{"compound": "LuYN₂", "space_group": "P4/mmm", "method": "GGA-PBE", "remark": "doubtful: it includes the strain energy of another functional's geometry", "formation energy per atom [eV per atom]": -1.8}
{"compound": "GeSi₉", "space_group": "Cm", "system": "substitutional boron on the silicon site (site 1 of 5), 1 out of 27", "method": "SevenNet-0 (machine-learned potential)", "ΔE_sub [eV]": 0.5}
{"compound": "HgCdZn₂S₄", "space_group": "P4̄2m", "method": "MACE-MPA-0 (machine-learned potential)", "average volume per atom [A^3/atom]": 23}
{"compound": "PbCl2", "space_group": "Fm-3m", "system": "(110) surface, 4.9 Å film", "method": "RPBE", "ionization potential (IP) [eV]": 6.7}
{"compound": "Y₂K₂S₃O", "space_group": "Pm", "method": "MACE-MPA-0 (machine-learned potential)", "formation energy per atom [eV per atom]": -2.1}
{"compound": "Si₃Ge₃N₈", "space_group": "C2", "method": "GGA-PBEsol", "remark": "doubtful: it includes the strain energy of another functional's geometry", "formation energy per atom [eV per atom]": -0.6}
{"compound": "TiSTe", "system": "2D sheet", "method": "GGA-PBE", "remark": "doubtful", "ionization potential (IP) [eV]": 5.1}
{"compound": "GaInSe₂", "space_group": "R3m", "method": "PBE+D3(BJ)", "hole effective mass (harmonic mean over directions) [m₀]": 0.121}
{"compound": "Tl₃AsSeS₂", "space_group": "Cm", "method": "GW (G₀W₀@PBE)", "calculated band gap [eV]": 1.7}
{"compound": "TiNbN2", "space_group": "I41/amd", "system": "(001) surface, 4.3 Å film", "method": "r²SCAN", "D(E) averaged from about 0.2 eV below to about 0.2 eV above E_F [states/eV per atom]": 0.598}
{"compound": "C54 titanium digermanide", "method": "SCAN", "D(E) averaged from about 0.2 eV below to about 0.2 eV above E_F [states/eV per atom]": 0.345}
{"compound": "Sn₃SiGeC₃", "space_group": "R3m", "method": "GGA-PBE", "maximum zone-centre vibrational frequency of the computational cell [cm^-1]": 564.4, "mixing enthalpy with respect to P4̄3m Sn₃SiGe₄ and P4̄3m Sn₃SiC₄ [meV/atom]": 240.5}
{"compound": "VOF", "space_group": "Pmmn", "system": "sheet, 2 layers", "method": "PBE+D3(BJ)", "mean nearest-neighbour distance [angstrom]": 1.968, "thickness d from the bottommost to the topmost atom [angstrom]": 10.07}
{"compound": "Ga₂SbBi", "space_group": "R3m", "method": "GGA-PBE", "lattice parameter a [angstrom]": 4.475, "lattice parameter c [angstrom]": 21.95, "volumetric mass density [g/cm³]": 6.151, "mean nearest-neighbour distance [angstrom]": 2.719, "shortest nearest-neighbor distance [angstrom]": 2.696}
{"compound": "LaB₂O₄Cl", "space_group": "P1̄", "measured": "volume = 13.53 Å³/atom (diffraction)", "method": "MACE-MPA-0 (machine-learned potential)", "average volume per atom [A^3/atom]": 14}
{"compound": "Sc₃YO₆", "space_group": "R3", "method": "MACE-MPA-0+D3(BJ) (machine-learned potential)", "maximum zone-centre vibrational frequency of the computational cell [cm^-1]": 625.7}
{"compound": "PbGe₅", "space_group": "C2/m", "method": "PET-OMat-S (machine-learned potential)", "formation energy per atom [eV per atom]": 0.1}
{"compound": "SnP", "space_group": "I4mm", "method": "PW91", "D(E) averaged from about 0.2 eV below to about 0.2 eV above E_F [states/eV per atom]": 0.261, "mean Fermi speed [10⁵ m/s]": 13.04}
{"compound": "In₆SbAs₂P₃", "space_group": "P31m", "system": "(101̄0) surface plane, 13.0 Å thin film", "method": "GGA-PBE", "ionization potential (IP) [eV]": 4.9}
{"compound": "Al₃GaO₆", "space_group": "R3", "measured": "Al3GaO6 (alloy, R-3c): band gap = 7.88 eV (film, XPS energy-loss onset)", "method": "PBE0@PBE", "calculated largest spacing between adjacent energy levels near the Fermi level [eV]": 7.514, "calculated highest occupied to lowest unoccupied eigenvalue gap [eV]": 7.514}
{"compound": "beta-bismuth tetratitanate", "measured": "Bi2Ti4O11 (monoclinic, C2/c): optical gap = 3.24 eV (powder, UV-Vis diffuse reflectance)", "method": "PBE0", "calculated largest spacing between adjacent energy levels near the Fermi level [eV]": 4.239, "calculated highest occupied to lowest unoccupied eigenvalue gap [eV]": 4.239}
{"compound": "In₂PAs", "space_group": "I4̄2d", "system": "(110) surface plane, 4.3 Å thin film", "method": "GGA-PBE", "mean nearest-neighbour distance [angstrom]": 2.550, "vertical distance between the film's topmost and bottommost nuclei [angstrom]": 2.834, "shortest nearest-neighbor distance [angstrom]": 2.515}
{"compound": "lacunar spinel Ta₄GaSe₈", "system": "neutral tantalum interstitial, pure-element reservoirs, 26-atom supercell", "method": "PET-OMAD-S (machine-learned potential)", "defect formation enthalpy ΔH_f [eV]": 1.7}
{"compound": "WOS", "space_group": "Cmmm", "system": "(100) surface plane, 10.4 Å thin film", "method": "PW91", "E_vac − E_F [eV]": 4.6}
{"compound": "Fe₃Mn₂", "space_group": "Fmmm", "system": "(001) surface plane, 9.9 Å thin film", "method": "RPBE", "D(E) averaged from about 0.2 eV below to about 0.2 eV above E_F [states/eV per atom]": 1.337, "spin polarization ratio near the Fermi energy [%]": 34.73, "maximum spin magnetic moment on a single atom [Bohr magnetons]": 2.384}
{"compound": "half-Heusler lithium zinc nitride", "system": "(110) surface plane, 8.7 Å thin film", "method": "GGA-PBE", "electron affinity [eV]": 3.3}
{"compound": "elemental silicon-XII", "system": "(101̄1) surface plane, H-terminated 15.0 Å slab", "method": "GGA-PBEsol", "electron affinity [eV]": 4.0}
{"compound": "LaB12", "space_group": "Fm-3m", "method": "PBE+rVV10L", "remark": "doubtful: it includes the strain energy of another functional's geometry", "formation energy per atom [eV per atom]": -0.2}
{"compound": "Zr₂HfN₃", "space_group": "I4/mmm", "system": "substitutional carbon on the nitrogen site (next to 4 Hf and 2 Zr), 16.7% C substitution", "method": "r²SCAN", "D(E) averaged from about 0.4 eV below to about 0.4 eV above E_F [states/eV per atom]": 0.278}
{"compound": "Li3Cd", "space_group": "Fm-3m", "system": "(110) surface, 7.0 Å film", "method": "DFT-LDA", "surface energy γ [J m⁻²]": 0.9}
{"compound": "rock-salt NaBr", "space_group": "Fm-3m", "system": "Te substituting for Br, 1 in 16", "method": "GGA-PBE", "ΔE_sub [eV]": 3.3}
{"compound": "RuCoAl2", "space_group": "P21", "method": "DFT-LDA", "lattice parameter a [angstrom]": 4.650, "b-axis length [angstrom]": 4.623, "lattice parameter c [angstrom]": 4.661, "volumetric mass density [g/cm³]": 7.092, "mean nearest-neighbour distance [angstrom]": 2.387, "lattice parameter β (conventional cell) [°]": 90.45}